DFT results

When Ir5Ni (space group P4/mmm) (+2% biaxial strain in the (110) plane) is calculated with r2SCAN (remark: doubtful), the elastic strain energy is 19.22 meV per atom. We ran WC on CaCdBr2 (space group R-3m) and found that its formation energy from the elements is -1.43 eV/atom. We ran SCAN on MgPdAgIn (space group F-43m) and found that its formation energy from the elements is -0.47 eV/atom. Experimentally, ZrGeO4 (I41/a) has a highest zone-centre phonon of 802 cm⁻¹ (powder, Raman spectroscopy). When ZrGeO4 (space group Cmmm) is calculated with SevenNet-l3i5 (machine-learned potential) (remark: without LO-TO splitting), the highest optical phonon frequency at Γ is 740 cm⁻¹. When orthorhombic SiZn2 (space group Immm, no. 71) is calculated with PET-OMat-S (machine-learned potential), the softest optical mode frequency at q = 0 (negative if unstable) is 82.35 cm⁻¹. When tetragonal AlHfNi6 (space group P4/mmm, no. 123) is calculated with PBEsol, the formation energy from the elements is -0.50 eV/atom. We ran HSE06 on cubic CuGeRh2 (space group Fm-3m, no. 225) and found that its theoretical band-gap energy is 0.00 eV. We ran PET-OMAD-S (machine-learned potential) on Nb4As3P (space group C2) and found that its transverse sound velocity v_t of the polycrystalline aggregate is 3.196 km/s and its elastic-constant Debye temperature T_D is 414.4 K.